Mg1 O6 V2 in No. 12 | HSE06 | volume 13.2 Å³ per atom; vs experimental value: volume = 11.28 Å³/atom (diffraction)
Ta11 V4 in No. 136, (111) face | r2SCAN | surface energy 2.78 J/m²
Ag2 Ge1 Mg1 Se4 in No. 82, interstitial lithium atom (Li(i)) | the study of a defect (r2SCAN+rVV10, against HSE06's band edges) | defect's formation energy in mid-gap, under the growth that favours it 0.69 eV | interstitial's formation energy in mid-gap, from its element -1.52 eV
La2 Mg1 Mn1 O6 in No. 148 | r2SCAN | density 6.47 g/cm³ | energy above competing phases -75 meV/atom | cohesive energy 6.17 eV/atom
Mn3 O6 Te1 in No. 148 | HSE06 (on a learned potential's structures, which DFT didn't relax again where its forces were small, with any size correction from that potential's own relaxations, and in HSE06's lattice) | migration barrier for interstitial Cu along the easiest path, by HSE06 0.455 eV
ThCr2Si2-type LaCo2Si2, (105) face | r2SCAN | surface energy 1.50 J/m²
Sc4 Se1 Te2 in No. 166 | PBEsol | density 5.20 g/cm³ | energy above competing phases 154 meV/atom | states at Fermi level 0.97 per eV per atom
Mo1 P2 Ru3 in No. 31, (010) face | r2SCAN | surface energy 2.59 J/m²
AgZn2GaSe4 in I-42m | HSE06 | complexity factor of the holes in HSE06 1.1 | hole mass in HSE06, in the lightest direction 0.66 mₑ | hole mass in HSE06, in the heaviest direction 0.80 mₑ | least vertical distance from the holes' band to the next, near its edge, in HSE06 0.00 eV | assured complexity factor of the holes in HSE06 1.1 | assured density-of-states mass of the holes in HSE06 0.80 mₑ
scheelite SrWO4 in No. 88, actinium replacing strontium (AcSr) | the study of a defect in HSE06 (with r2SCAN's lattice and size correction) | defect's donor level by HSE06, below the conduction-band bottom 0.91 eV | defect's deepest level by HSE06, from the nearer band edge 0.91 eV
Mg1 P4 Si2 Zn1 in No. 82 | r2SCAN | calculated band gap 1.61 eV
BaGdO2 in R-3m | BEEF-vdW (remark: the magnetic order is undecided) | largest atomic moment 6.77 μB | magnetisation 0.00 T | size of the spin polarisation at Fermi level 0.00 % | lead of parallel spins over the best other order -4 meV per magnetic atom
Ho4Pd10In21 in C2/m | r2SCAN | formation energy -0.60 eV per atom
Ag8Cd4GeSi3S16 in I-4m2 | r2SCANh | calculated band gap 1.92 eV
Ba2 N2 Zn1 in No. 139, ion: Li, by: interstitial, directions: 1 | r2SCAN (on a learned potential's structures, which DFT didn't relax again where its forces were small, with any size correction from that potential's own relaxations) | migration barrier for interstitial Li along the easiest path 0.592 eV
Be1 Cd1 Ge2 P4 in No. 82 | HSE06 | calculated least direct gap 2.01 eV | calculated band gap with spin-orbit coupling 1.68 eV